PET-OMat-S (machine-learned potential) run on titanium molybdenum nitride TiMoN2 (space group No. 149) finished: volume = 9.9 Å³/atom
DFT-PBEsol run on Cu (copper) (space group No. 225), +1.5% biaxial strain in the (110) plane, other dimensions held finished: density of states within about 0.2 eV of the Fermi level = 0.304 states/eV per atom, mean Fermi velocity = 10.78 10⁵ m/s, Drude plasma energy (mean over directions) = 8.957 eV, resistivity times mean free path, ρλ (mean over directions) = 6.646 10⁻¹⁶ Ω m², mean in-plane stress, positive in tension = 5.395 GPa [experiment: unstrained Cu (Fm-3m): plasma energy = 8.8 eV (Drude fit to optical data)]
DFT-HSE06 run on K2TeBr4I2 (space group No. 87) finished: formation energy = -1.05 eV/atom
DFT-PBEsol run on BaTiS3 (barium titanium sulfide) (space group No. 167) finished: computed band gap = 0.00 eV [experiment: BaTiS3 (quasi-1D hexagonal, P63cm): band gap = 0.28 eV (optical absorption)]
DFT-r2SCAN run on ordered In0.25Al0.25Ga0.5As0.25Sb0.75 (space group No. 6) finished: formation energy = -0.26 eV/atom
PBEsol+SOC run on Y-Ti-Rh compound YTiRh2 (space group No. 123) finished: density of states within about 0.2 eV of the Fermi level = 0.865 states/eV per atom
DFT (LDA) run on calcium strontium bromide CaSr2Br6 (space group No. 166) finished: formation energy = -2.54 eV/atom
DFT-r2SCAN run on Sn3Si2 (space group Imm2), +0.5% uniaxial strain along [010] finished: volume = 28.7 Å³/atom
DFT-PBEsol run on calcium dysprosium oxide Ca2DyO3 (space group No. 164) finished: density of states within about 0.2 eV of the Fermi level = 0.907 states/eV per atom, spin polarisation near the Fermi level = -84.52 %, largest spin moment on one atom = 4.528 μB
HLE17 run on MgBe2N2 (space group P-3m1) finished: computed smallest direct gap = 5.585 eV
DFT-HSE06 run on Rb2CdF2Cl2 (space group I4/mmm), at 4.5 GPa finished: computed band gap = 5.59 eV
DFT-PBEsol run on Ti-Ru-Ni compound TiRuNi2 (space group No. 123) finished: bulk modulus = 234 GPa
r2SCAN+SOC run on LaAuGa2 (space group R-3m) finished: computed band gap = 0.00 eV
DFT-PBEsol run on B4PAsSb2 (space group No. 160) finished: formation energy = 0.18 eV/atom
DFT-r2SCAN run on stannite-type copper magnesium tin sulfide finished: volume = 20.6 Å³/atom
DFT-PBEsol run on Ba2ScAsS2O4 (space group No. 139) (remark: doubtful) finished: electron effective mass = 0.53 m_e
DFT-HSE06 run on Pd-Au compound Pd3Au (space group No. 139) (remark: doubtful: it includes the strain energy of another functional's geometry) finished: energy relative to the Pm-3m structure = 2.32 meV/atom
DFT-r2SCAN run on copper indium gallium oxide Cu3In2GaO6 (space group No. 12) finished: mean distance from the Ga site to its 6 nearest neighbours = 2.006 Å
PET-MAD-S 1.6 (machine-learned potential) run on rock-salt SnTe (space group Fm-3m), +1% uniaxial strain along [110] finished: energy relative to the unstrained cell = 0.392 meV/atom, uniaxial stress, positive in tension = 0.371 GPa
DFT-r2SCAN run on nickel tungsten selenide NiWSe4 (space group No. 13) finished: mean distance from the Se site to its 3 nearest neighbours = 2.467 Å
DFT-r2SCAN run on ordered Mg2Ta0.5Nb0.5N3 (space group No. 5) finished: computed band gap = 1.80 eV
DFT-r2SCAN run on wurtzite InP (space group P63mc) finished: lattice constant a = 4.168 Å, lattice constant c = 6.843 Å, density = 4.704 g/cm³, mean distance to the nearest neighbour = 2.555 Å, shortest distance from In to its first shell of neighbours = 2.555 Å, longest distance from In to its first shell of neighbours = 2.563 Å [experiment: InP (F-43m): density = 4.79 g/cm³ (theoretical density); InP (P63mc): a = 4.142, c = 6.801 Å (nanostructure, X-ray diffraction)]
DFT-HSE06 run on thallium cadmium indium chloride TlCdInCl6 (space group No. 149) finished: computed smallest direct gap = 4.561 eV
DFT-HSE06 run on K2MgH3F (space group No. 71), +2% biaxial strain in the (001) plane, other dimensions held finished: computed smallest direct gap = 4.966 eV
optB88-vdW run on Si2CSn (space group No. 42), +3.6% biaxial strain in the (001) plane finished: volume = 20.5 Å³/atom
DFT-HSE06 run on SrHfN2 (space group P4/nmm) finished: formation energy = -1.44 eV/atom
DFT-PBEsol run on Hf3C2N (space group No. 164) finished: resistivity times mean free path, ρλ (along c) = 22.97 10⁻¹⁶ Ω m², Poisson's ratio (Hill average) = 0.192, longitudinal speed of sound in a polycrystal = 6.305 km/s, transverse speed of sound in a polycrystal = 3.895 km/s, elastic Debye temperature = 558.8 K
r2SCAN+rVV10 run on SrCdOSe (space group No. 186) finished: formation energy = -1.88 eV/atom
DFT-PBEsol run on strontium hafnium telluride Sr2HfTe4 (space group No. 55) finished: bulk modulus = 37 GPa
PET-MAD-S 1.6 (machine-learned potential) run on Rh-Pd-Sn compound Rh2PdSn (space group No. 139) finished: bulk modulus = 174 GPa
DFT-PBEsol run on Nb2TiMo3 (space group Cmm2) finished: volume = 16.1 Å³/atom
DFT-r2SCAN run on Al-Ta-W compound AlTaW4 (space group No. 65) finished: lowest optical phonon at the zone centre (negative if imaginary) = 116.5 cm⁻¹